DFT results

With DFT (r2SCAN), we obtain for MgCoNi3O8 (R-3m) (+3% (11-20) biaxial strain) a mean atomic volume of 10.5 Å^3/atom. As measured, PdS (P42/m) has a volume of 17.08 Å³/atom (diffraction). Calculations on PdS (P63/mmc) with DFT (PBEsol) yield a mean atomic volume of 15.7 Å^3/atom. Calculations on Pd2CuSn (P4/mmm) (at 4 GPa) with optPBE-vdW yield a mean atomic volume of 15.6 Å^3/atom. With MACE-MPA-0 (machine-learned potential), we obtain for WPd6Ga (P4/mmm) a mean atomic volume of 15.2 Å^3/atom. Calculations on TiW2CrCo8 (P3m1) with DFT (r2SCAN) yield a mean atomic volume of 12.2 Å^3/atom. Calculations on CsZnP (P-6m2) (-1.6% uniaxial strain along [1-100]) with r2SCAN+D3(BJ) yield a mean atomic volume of 27.4 Å^3/atom. Experiment gives Cu2CoSnS4 (I-42m) a volume of 19.63 Å³/atom (diffraction). With DFT (PBEsol), we obtain for Cu2CoSnS4 (copper cobalt tin sulfide) (I-42m) (remark: not the ground state) a mean atomic volume of 18.7 Å^3/atom. With MS0, we obtain for Au2CuP (P4/mmm) a mean atomic volume of 15.0 Å^3/atom.